According to r2SCAN, a neutral Cu vacancy (8-fold site) in CaCu5 (space group P6/mmm) (36-atom cell, Cu-rich) (remark: doubtful: it includes the strain energy of another functional's geometry) has a formation enthalpy of 1.21 eV.
According to PBE, Cd3HgMgSe5 (space group Cm) (remark: doubtful: it includes the strain energy of another functional's geometry) has a formation energy of -0.65 eV atom⁻¹.
At the PBE+D3(BJ) level, a neutral O monovacancy (VO) (site 4 of 4) in monoclinic Mg₅Cd₂O₇ (space group C2/m, no. 12) (42-atom cell, from the pure elements) (remark: doubtful: it includes the strain energy of another functional's geometry) shows a formation enthalpy of 4.11 eV.
At the PBE+D3(BJ) level, a 2D sheet of trigonal WSSe (space group P3̄m1, no. 164) (3 layers) (remark: doubtful) shows a conduction band minimum below the vacuum level of 3.56 eV.
At the PBEsol level, hexagonal ordered Hf₀.₅Ti₀.₅N (112̄0) (space group P6̄m2, no. 187) (9.1 Å film) shows a density of electronic states g(E) within roughly 0.2 eV on either side of the Fermi level of 0.587 states/eV per atom.
At the PET-OMat-S (machine-learned potential) level, monoclinic FeTi₂S₂Se₂ (space group C2/m, no. 12) shows a bulk modulus of 87 GPa.
At the EAM (force field) level, the (110) surface of L10 NiFe (space group P4/mmm) (10.5 Å film) shows a surface energy per unit area of 1.70 J/m².
At the MACE-MPA-0 (machine-learned potential) level, tetragonal LaCo₂B₂ (space group I4/mmm, no. 139) shows an atomic volume of 13.1 Å³/atom.
According to LDA, a sheet of GaTeCl (space group Pnnm) (3 layers) has a valence band maximum below the vacuum level of 6.67 eV.
At the PET-MAD-S 1.6 (machine-learned potential) level, chalcopyrite AgAlSe₂ (110) (8.5 Å film) shows a surface energy per unit area of 0.43 J/m².
According to MS2, a neutral N monovacancy (VN) in a sheet of BN (32-atom cell, N-rich) (remark: doubtful: it includes the strain energy of another functional's geometry) has a formation enthalpy of 8.17 eV.
At the HSE06@PBE level, pyrite-type CdS₂ (001) (6.3 Å film) shows a valence band maximum below the vacuum level of 5.68 eV.
According to PBE, orthorhombic Ga₃PAs₂ (100) (space group Imm2, no. 44) (5.9 Å film) has a calculated smallest valence-to-conduction band gap at the same k-point of 0.803 eV.
According to PBE, cubic Ag₂O (space group Pn3̄m, no. 224) has a bulk modulus of 70 GPa.
At the vdW-DF2 level, a neutral native Ti interstitial (Tiᵢ) in tetragonal Ba₂TiNbO₆ (space group P4/mmm, no. 123) (30-atom cell) shows a density of electronic states g(E) within roughly 0.4 eV on either side of the Fermi level of 0.330 states/eV per atom.
At the LDA level, hexagonal FeBC (101̄0) (space group P6₃mc, no. 186) (7.1 Å film) shows a density of electronic states g(E) within roughly 0.2 eV on either side of the Fermi level of 0.648 states/eV per atom, a spin polarisation in the vicinity of the Fermi level of -53.41 % and a largest on-site spin moment of 2.415 μ_B.
At the HSE06 level, the (010) surface of Ga3PAsSb (space group Imm2) (6.1 Å film) (remark: doubtful) shows a WF of 4.75 eV.
At the PBEsol level, orthorhombic ordered K₀.₇₅Li₀.₂₅Ge (space group Pnma, no. 62) shows a formation energy of -0.25 eV atom⁻¹.
According to PBEsol, monoclinic PtNiGe₂ (space group P2₁/m, no. 11) has a formation energy of -0.45 eV atom⁻¹.
According to PBEsol, fcc Co (111) (8.1 Å film) has a WF of 5.09 eV. In the lab, Co (fcc, Fm-3m) shows a work function of 5 eV.
At the PBEsol level, rhombohedral ScNbC₂ (112̄0) (space group R3̄m, no. 166) (7.9 Å film) shows a density of electronic states g(E) within roughly 0.2 eV on either side of the Fermi level of 0.384 states/eV per atom.
According to r²SCAN+rVV10, a neutral Al monovacancy (VAl) (site 4 of 7) in monoclinic Al₇P₆As (space group Cm, no. 8) (42-atom cell) (remark: doubtful: the moment doesn't fit the electron count, so bands are partly filled on this k-mesh) has a total magnetization of the cell of 2.268 μ_B and a largest on-site spin moment of 0.279 μ_B.
At the r2SCAN level, wurtzite HgS (101̄0) (14.4 Å film) shows a surface energy per unit area of 0.21 J/m².
According to LDA, tetragonal NiAgCu₂ (100) (space group I4̄m2, no. 119) (5.5 Å film) has a density of electronic states g(E) within roughly 0.2 eV on either side of the Fermi level of 0.766 states/eV per atom.
According to PBE+D3(BJ), substitutional In on the Mo site (InMo) in hexagonal ordered W₀.₅Mo₀.₅S₂ (space group P6̄m2, no. 187) (under +3% of biaxial strain in the (0001) plane, 1 in 4) has a calculated widest gap in the density of states around EF of 0.500 eV and a calculated electronic gap between occupied and empty levels of 0.000 eV. When undoped W0.5Mo0.5S2 (alloy, P63/mmc) is measured, the band gap is 1.4 eV (photoluminescence at ambient conditions).
According to PET-OMat-S (machine-learned potential), a neutral Ge monovacancy (VGe) in trigonal ordered Ge₀.₂₅Si₀.₇₅ (space group P3m1, no. 156) (36-atom cell, Ge-rich) has a formation enthalpy of 3.45 eV.
At the PBEsol level, monoclinic Ag₂CuSn (space group P2₁/m, no. 11) shows an atomic volume of 16.7 Å³/atom.
According to PBEsol, substitutional F on the O site (FO) (next to 3 Cu and 1 Zn) in trigonal CuZnO₂ (space group P3m1, no. 156) (1 in 18) has a substitutional energy of -1.27 eV.
At the MACE-MPA-0 (machine-learned potential) level, monoclinic Cd₂ZnCuGe₂O₈ (space group Pm, no. 6) shows an atomic volume of 11.5 Å³/atom.
According to PBEsol, O substituting for N in In3NAs2 (space group P3m1) (1 in 4) has a density of electronic states g(E) within roughly 0.4 eV on either side of the Fermi level of 0.135 states/eV per atom.
At the r2SCAN level, orthorhombic PtSi (space group Pnma, no. 62) shows a density of electronic states g(E) within roughly 0.4 eV on either side of the Fermi level of 0.230 states/eV per atom.
According to PBEsol, substitutional Pd on the Pt site (PdPt) in L12 Pt₃Zn (1 in 24) has a unit cell dimension a of 3.874 angstrom, a doped-site bond distance d_avg, averaged over the 12 nearest neighbours of 2.736 angstrom and an atomic volume change ΔΩ/Ω0 of -0.094 %.